Computed values

At the AM05 level, Ge2HfO8Zr [I-4, no. 82] ((001) in-plane biaxial strain of +2%, no out-of-plane cell relaxation) shows a computed direct band gap of 3.521 eV.

According to HSE06, H6KMgSc [P-6m2, no. 187] has a computed band gap Eg of 2.08 eV.

According to RPBE, Ga2Li [Fm-3m, no. 225] has a formation enthalpy of -0.02 eV atom⁻¹.

At the revPBE level, AsIn2Sb [P-4m2, no. 115] shows a bulk modulus K of 40 GPa.

According to HSE06, an ultrathin sheet of LaNdSe6 has a magnetization M of 0.37 μB/atom.

At the PBEsol level, Ga6InSb7 [Imm2, no. 44] (-0.75% strain applied along the [010] axis) shows a computed band gap Eg of 0.00 eV.

According to PET-OMat-S (machine-learned potential), NiO6OsSr2 [P4/mmm, no. 123] has a bulk modulus K of 124 GPa.

According to PBEsol, AlLiP3Ta [Ama2, no. 40] has a formation enthalpy of -0.32 eV atom⁻¹.

At the MACE-MPA-0 (machine-learned potential) level, AlCdCoRu [P4mm, no. 99] shows a mean atomic volume of 14.6 A^3/atom.

According to PBEsol, willemite-II silicon nitride ((111) in-plane biaxial strain of +3%, no out-of-plane cell relaxation) has a computed direct band gap of 3.587 eV. Experiment gives unstrained Si3N4 (Fd-3m) a band gap of 4.85 eV (powder, soft X-ray emission and absorption).

At the PBEsol level, HfSnO4 [P-4m2] (at 5 GPa) shows a ΔV/V of -2.628 %.

At the r2SCAN level, Al2NiRu [P4/mmm, no. 123] shows a DOS within ~0.2 eV of EF of 0.325 states/eV per atom and an average vF of 5.599 10⁵ m/s.

At the r2SCAN0 level, GaInSSe [P-6m2, no. 187] (P = 2 GPa) shows a computed direct band gap of 2.521 eV.

At the HSEsol level, CdZnSSe [Pmm2] shows a computed band gap Eg of 1.79 eV. Experiment gives Cd0.5Zn0.5S0.5Se0.5 (wurtzite, P63mc) a band gap of 2.43 eV (film, 300 K, optical transmission).

According to PBEsol, AgLiSe [P2_1, no. 4] (+0.5% (001) biaxial strain) has a lattice parameter along the a axis of 4.126 Å, a unit-cell parameter b of 7.905 Å, a cell parameter along the c axis of 6.716 Å, a ρ_calc of 5.878 g/cm³, an avg. NN distance rNN of 2.636 Å and a minimum first-shell distance around Li of 2.601 Å.

According to PBEsol, barium dititanate (BaTi2O5) [C2, no. 5] (-3.6% (100) biaxial strain) has a mean atomic volume of 12.0 A^3/atom. When unstrained BaTi2O5 (C2) is measured, the volume is 12.70 Å³/atom (293 K, diffraction).

At the PBEsol level, HfO8Ti3 [Cm, no. 8] (sheared by +4.5% between the [100] and [010] axes) shows a computed band gap Eg of 2.94 eV.

At the LDA level, MgHgTe2 [R-3m] shows a computed band gap Eg of 0.00 eV.

At the vdW-DF-cx level, SnNbMoSe6 [P3m1] (at 2 GPa) shows a mean atomic volume of 21.8 A^3/atom.

According to r2SCAN+rVV10, KLaSn2O6 [P4/mmm] (-1% biaxial strain in the (110) plane) has an effective mass of electrons of 0.25 m_0.

At the PBEsol level, GeMg2N4Si [P2_1, no. 4] (remark: without LO-TO splitting) shows a top zone-centre optical mode of 898 cm⁻¹.

According to PBEsol, O5SbW [Pnma, no. 62] has a mean atomic volume of 16.7 A^3/atom.

At the SevenNet-0 (machine-learned potential) level, B2 GaNi (-1% (110) biaxial strain) shows a mean atomic volume of 12.3 A^3/atom. As measured, unstrained GaNi (Pm-3m) has a volume of 12.09 Å³/atom (diffraction).

According to MACE-MPA-0 (machine-learned potential), Bi2FeAlO6 [R3] (+2.4% biaxial strain in the (11-20) plane) has an E_strain of 7.290 meV/atom and a mean biaxial stress (tension positive) of 3.769 GPa.